DFT results

TlOI (Pmmn)
functional: LDA
computed band gap: 0.00 eV

C10H14MgN4O8 (P-1), (001) biaxial strain, ε = -1.5%
functional: CAM-B3LYP
computed band gap: 8.05 eV

LiCuAlGaSe4 (C2)
functional: r2SCAN
computed band gap: 1.25 eV

C10H6Cl2N2S2 (P-1), under 1 GPa pressure
functional: GW (G0W0 from r2SCAN)
computed band gap: 4.17 eV

RbCrSe2 (R-3m), spins parallel
functional: HSEsol
computed band gap: 1.66 eV

HgTa2O6 (P42/mnm)
functional: HSE06
computed band gap: 3.94 eV

thiourea phase V (CH4N2S), +2.4% axial strain in the [001] direction
functional: rVV10
computed band gap: 3.14 eV

VMnFe4 (F-43m)
functional: PBEsol+SOC
remark: doubtful
computed band gap: 0.00 eV

CrSi (chromium monosilicide) (P212121)
functional: PBEsol
computed band gap: 0.00 eV
observed: CrSi (P213): band gap = 0 eV (metallic, no gap)

CuAl6 (C2/m), under 15 GPa pressure
functional: rSCAN
computed band gap: 0.00 eV

Cd4S3Se (Pmn21)
functional: HSE06
computed band gap: 2.02 eV

C12H8AuN5O3 (C2), -0.75% biaxial strain in the (001) plane
functional: r2SCAN+D4+SOC
computed band gap: 1.47 eV

Mg2Y3 (P4/mmm), under 6 GPa pressure
functional: HSE12s
computed band gap: 0.00 eV

UNi2Al3 (P6/mmm)
functional: r2SCAN
remark: not the ground state
computed band gap: 0.00 eV
observed: band gap = 0 eV (hexagonal, a metal, no gap)

Cl (chlorine) (P21/c)
functional: DD-r2SCANH
computed band gap: 4.28 eV

thortveitite-type indium disilicate, under 10 GPa pressure
functional: optB88-vdW
computed band gap: 3.30 eV

GaAl4BP6 (Cm), +3% axial strain in the [010] direction
functional: MS2
computed band gap: 1.49 eV

AgCu3S2 (R-3m), at the lattice parameters of NaCu3S2
functional: PBEsol
computed band gap: 0.00 eV

Fe4Si3Ge3 (C222), +1.5% axial strain in the [001] direction
functional: HSE06
computed band gap: 0.79 eV

Sn6SSeTe4 (P-3m1)
functional: PBEsol
computed band gap: 0.00 eV

AuInSnTe4 (I-4), at the lattice parameters of AgInSnTe4
functional: evGW0@r2SCAN
computed band gap: 0.90 eV

Pb4SnS4Te (I4mm), +1% axial strain in the [100] direction
functional: HSEsol
computed band gap: 0.74 eV

ScRhPtSn (I-4m2)
functional: vdW-DF-cx
computed band gap: 0.00 eV

Li2MgI4 (Cmmm)
functional: rMGGAC
computed band gap: 4.46 eV

Ag3AsSe4 (P-43m)
functional: HSE03
computed band gap: 0.00 eV

Cr2MoCu12 (I4/m)
functional: PBEsol+DMFT
computed band gap: 0.00 eV

C8H12S4 (P-1)
functional: DD-RSH-CAM
computed band gap: 4.50 eV

Sr4TeSe3 (I4/mmm)
functional: r2SCAN
computed band gap: 2.48 eV

Ti4B3C (Pm-3m)
functional: MS2
computed band gap: 0.00 eV

SrPbHfNbO6 (P4/nmm), on the lattice of BaPbHfNbO6
functional: r2SCAN
computed band gap: 0.00 eV

Mg3CdSn2O6 (P4mm)
functional: HSE06
computed band gap: 0.95 eV

Sb2S2Se (Immm)
functional: HSE06
computed band gap: 0.26 eV
observed: Sb2S2Se (alloy, Pnma): band gap = 1.42 eV (film, optical transmission)